DFT results

HP-bismuth(III) oxide (space group P31c) by HSE06 -> calculated minimum direct band gap 2.732 eV; vs expt.: Bi2O3 (β, tetragonal, P-421c): band gap 2.58 eV
theta-aluminum oxide (space group C2/m), -1% equibiaxial strain in (001) by r2SCAN -> distance from Al to its farthest first-shell neighbor 1.984 angstrom, strain perpendicular to the (001) plane 0.528 %
MgV2I6 (space group C2/m) by r²SCAN+D3(BJ) (remark: without LO-TO splitting) -> top zone-centre optical mode 244 cm^-1
In3BP3Sb (space group Amm2) by TASK -> calculated bandgap 0.9 eV
h-boron nitride, +3% shear, axes [1-100] and [0001] by GFN1-xTB (tight binding) -> strain energy E_s 0.008 meV/atom, shear stress component 0.010 GPa
CuC2NH2Br (space group P-1), -2.4% equibiaxial strain in (010) by HSE06+D3(BJ) -> calculated bandgap 2.1 eV
In3BSbPAs2 (space group Cm) by PBEsol -> K_0 59 GPa
Mg8Cu2AlZn (space group P422), -0.5% uniaxial deformation along [001] by HSE06 -> electronic density of states near the Fermi level (within about 0.4 eV) 0.317 states/eV per atom
ordered Cs0.5Li0.5H2N (space group Pm) by r2SCAN -> volume per atom 14 A^3/atom
half-Heusler ZrIrAs by r2SCAN -> enthalpy of formation -1.1 eV per atom
ordered Ta1.5Nb0.5Rh2In (space group Amm2) by PBEsol (remark: without LO-TO splitting) -> top zone-centre optical mode 241 cm^-1
CuPt-ordered GaP0.5As0.5, +1% equibiaxial strain in (0001) by HSE06 -> calculated bandgap 1.8 eV; vs expt.: unstrained GaP0.5As0.5 (alloy, F-43m): band gap 2.0 eV (300 K)
YScPd2Ga2 (space group P-3m1) by PET-OMAD-S (machine-learned potential) (remark: without LO-TO splitting) -> top zone-centre optical mode 228 cm^-1
HfGe2 (hafnium digermanide) (space group Fddd) by SOGGA -> electronic density of states near the Fermi level (within about 0.2 eV) 0.331 states/eV per atom
ordered Ge0.25Si0.75 (space group C2/m) by GFN1-xTB (tight binding) -> volume per atom 23 A^3/atom
rhombohedral graphite (C) (space group R-3m), at 2 GPa by vdW-DF-cx -> volume per atom 8 A^3/atom; vs expt.: C (R-3m) at ambient pressure: volume 8.74 Å³/atom (diffraction)
ordered TaTe1.25Se0.75 (space group Cm) by rVV10 -> electronic density of states near the Fermi level (within about 0.4 eV) 0.581 states/eV per atom, G_VRH 22.31 GPa, Hill-averaged Young's modulus 55.61 GPa, highest Γ-point phonon frequency of the simulation cell 221.9 cm^-1, Hill-averaged Poisson ratio 0.247
Li2GeSiS4 (space group Fmm2) by r2SCAN (remark: doubtful) -> m_e* 0.36 mₑ
BaAl (space group Cmcm) by HSE06 -> calculated bandgap 0.0 eV
SrZn5 (space group P6/mmm) by optB86b-vdW -> volume per atom 19 A^3/atom; vs expt.: SrZn5 (Pnma): volume 19.59 Å³/atom (diffraction)
Y2O3 (yttria) (space group P63/mmc) by BLYP -> lowest zone-center optical phonon frequency (negative if imaginary) 40.69 cm^-1
Fe6InSi (space group P4/mmm) by PBEsol -> polycrystalline transverse sound velocity 2.837 km/s, elastic-constant Debye temperature T_D 417.1 K
MgCdZnO3 (space group P3m1) by PBEsol (remark: doubtful) -> harmonic mean of the directional hole effective masses 0.517 mₑ
CuSn4 (space group Ccce) by optB88-vdW (remark: doubtful: it includes the strain energy of another functional's geometry) -> enthalpy of formation 0.0 eV per atom